First-principles data

In experiments on unstrained MgGeO3 (Pbca), the optical gap is 5.68 eV (polycrystal, 295 K, diffuse reflectance). With HSE06@PBE, we obtain for rhombohedral MgGeO3 (magnesium metagermanate) (R-3) (on the lattice of MgSnO3) a calculated direct band gap of 3.653 eV. Calculations on trigonal InGaSe2 (P-3m1) with DFT (LDA) yield a calculated direct band gap of 0.384 eV. Calculations on trigonal CsInMo2O8 (P-3m1) with DFT-PBEsol yield a calculated direct band gap of 4.161 eV. Calculations on hexagonal GaAlN2 (P-6m2) with DFT-r2SCAN yield a calculated direct band gap of 2.405 eV. With TPSS, we obtain for Pb3HgMgTe5 (R3m) (remark: doubtful: the gap is so narrow that the bands may be crossed or inverted) a calculated direct band gap of 0.692 eV. Calculations on YGaO3 (R32) with B3LYP yield a calculated direct band gap of 5.178 eV. Calculations on 4H-germanium (P63/mmc) (-1% biaxial strain in the (0001) plane) with DFT-r2SCAN yield a calculated direct band gap of 0.429 eV. Calculations on a sheet of Sb2SeTe2 (-1% uniaxial strain along a shortest lattice vector) with HSE06@PBE yield a calculated direct band gap of 1.181 eV. With DFT-PBEsol, we obtain for rhombohedral Cd2Zn2S3Se (R3m) (+1.5% uniaxial strain along [0001]) a calculated direct band gap of 0.346 eV. In experiments on unstrained AlAs (F-43m), the smallest direct gap is 3.01 eV (300 K). With rev-vdW-DF2, we obtain for wurtzite AlAs (P63mc) (-1.5% biaxial strain in the (0001) plane) a calculated direct band gap of 1.829 eV. Calculations on B2PSb (R3m) (at 8 GPa) with DFT-PBEsol yield a calculated direct band gap of 1.731 eV. Calculations on trigonal W2Mo2SSe7 (P3m1) (-2.4% biaxial strain in the (0001) plane) with PBE0@PBE yield a calculated direct band gap of 2.479 eV. Calculations on tetragonal Ba2ZrPbO6 (P4/mmm) with DFT (LDA) (remark: doubtful: the gap is so narrow that the bands may be crossed or inverted) yield a calculated direct band gap of 0.502 eV. Experiment gives AlN (P63mc) a band gap of 6.2 eV (2H, direct). Calculations on AlN (aluminium nitride) with PBEsol0 yield a calculated direct band gap of 6.065 eV. Calculations on rhombohedral MoSTe (R3m) (at 1 GPa) with HSE06@PBE yield a calculated direct band gap of 2.022 eV. Calculations on K2ZrO3 (Pnma) with GLLB-SC yield a calculated direct band gap of 7.582 eV. With DFT-r2SCAN, we obtain for tetragonal Ba6SiGeO10 (I-42m) a calculated direct band gap of 3.809 eV. Calculations on Sc4GaN5 (I4/mmm) (on the lattice of Sc4InN5) with HSE06+D3(BJ)-ATM yield a calculated direct band gap of 1.305 eV. With HSE06@PBE, we obtain for rhombohedral InAlO3 (R3c) a calculated direct band gap of 4.084 eV. Calculations on Ga2AlSb3 (P3m1) with PW91 (remark: doubtful: the gap is so narrow that the bands may be crossed or inverted) yield a calculated direct band gap of 0.076 eV. Calculations on orthorhombic SnGeO2 (Cmc21) with HSE06@PBE yield a calculated direct band gap of 2.906 eV. With HSE06@PBE, we obtain for trigonal GeSi3O8 (P3) (-1.5% uniaxial strain along [1-100]) a calculated direct band gap of 6.723 eV. Calculations on hexagonal NaSnN (P63mc) (-3% uniaxial strain along [0001]) with HSE06@PBE yield a calculated direct band gap of 2.176 eV. With HSE06@PBE, we obtain for tetragonal PbSiC2 (I-42d) (on the lattice of SnSiC2) a calculated direct band gap of 2.346 eV. Calculations on rhombohedral SbGaSe2Te (R3m) with optB88-vdW (remark: doubtful: the gap is so narrow that the bands may be crossed or inverted) yield a calculated direct band gap of 0.557 eV. Measurements on unstrained GeO2 (rutile, P42/mnm) find a band gap of 4.68 eV. With DFT-r2SCAN, we obtain for cristobalite-type germanium oxide (P41212) (-0.8% biaxial strain in the (001) plane) a calculated direct band gap of 3.728 eV. With GW (G0W0 from PBEsol), we obtain for Li3As (I4/mmm) (on the lattice of Li3Sb) a calculated direct band gap of 2.024 eV. With r2SCAN+D3(BJ), we obtain for orthorhombic SrCdH4 (Cmc21) (at 2 GPa) a calculated direct band gap of 2.326 eV. Calculations on a 2D sheet of WMo3S8 (+1.5% uniaxial strain along a shortest lattice vector) with GLLB-SC yield a calculated direct band gap of 2.151 eV. With HSE06@PBE, we obtain for monoclinic MgBeSe4 (P21/c) (on the lattice of MgBeTe4) a calculated direct band gap of 1.976 eV. With GLLB-SC, we obtain for a sheet of MgZnAsCl a calculated direct band gap of 2.263 eV. Calculations on orthorhombic CdMgZn2Te4 (Pmm2) (+4.5% uniaxial strain along [010], other dimensions held) with HSE06@PBE yield a calculated direct band gap of 1.576 eV.